First-principles data

alpha-sodium aluminate by r2SCAN meta-GGA (remark: without LO-TO splitting) → highest Γ-point phonon frequency 682 cm-1
potassium gold niobium oxide (K2AuNbO4) (P-6m2, No. 187) by MACE-MPA-0 (machine-learned potential) (remark: without LO-TO splitting) → highest Γ-point phonon frequency 801 cm-1
intermetallic FeCo2Ni3 (P2/m, No. 10) by EAM (force field) (remark: without LO-TO splitting) → highest Γ-point phonon frequency 315 cm-1
cadmium zinc oxide (CdZnO2) (P-4m2, No. 115), uniaxial strain ε = -0.75% along [100] by DFT (PBEsol) (remark: without LO-TO splitting) → highest Γ-point phonon frequency 499 cm-1
delafossite copper indium oxide (R-3m, No. 166), +1% biaxial (10-10) strain at constant perpendicular cell length by PET-OMat-S (machine-learned potential) (remark: without LO-TO splitting) → highest Γ-point phonon frequency 604 cm-1 [measured: unstrained CuInO2 (3-layer polytype, R-3m): highest zone-centre phonon = 678 cm⁻¹ (powder, Raman)]
B2 AgY by PET-MAD-S 1.6 (machine-learned potential) (remark: without LO-TO splitting) → highest Γ-point phonon frequency 116 cm-1
intermetallic NbAl2 (I4/mmm, No. 139) by PET-OMAD-S (machine-learned potential) (remark: without LO-TO splitting) → highest Γ-point phonon frequency 316 cm-1
antiperovskite Y3InC, under biaxial strain of +1.2% in the (110) plane by PET-OMat-S (machine-learned potential) (remark: without LO-TO splitting) → highest Γ-point phonon frequency 317 cm-1